{"formula": "ordered NbAs0.5P0.5", "sg": "Imm2", "xc": "PET-OMAD-S (machine-learned potential)", "average volume per atom [Å³/atom]": 16}
{"formula": "ordered Hf0.5Zr0.5Se1.5Te0.5", "sg": "P3m1", "case": "(0001)-plane biaxial strain: +1%", "xc": "rev-vdW-DF2", "average volume per atom [Å³/atom]": 27}
{"formula": "LaYAl2O6", "sg": "I-42m", "case": "-0.8% uniaxial strain along [100]", "xc": "DFT-PBEsol", "average volume per atom [Å³/atom]": 10}
{"formula": "ScAuGe", "sg": "P63mc", "measured": "volume 18.34 Å³/atom (diffraction)", "xc": "DFT-PBE", "average volume per atom [Å³/atom]": 19}
{"formula": "Na2LiS3", "sg": "Amm2", "xc": "SevenNet-l3i5 (machine-learned potential)", "average volume per atom [Å³/atom]": 21}
{"formula": "MgBi2", "sg": "P6/mmm", "xc": "SevenNet-l3i5 (machine-learned potential)", "average volume per atom [Å³/atom]": 31}
{"formula": "ordered FeS0.25Te0.75", "sg": "Amm2", "xc": "PBE+D3(BJ)", "average volume per atom [Å³/atom]": 19}
{"formula": "NbTi2W3N6", "sg": "P3m1", "xc": "SCAN", "average volume per atom [Å³/atom]": 10}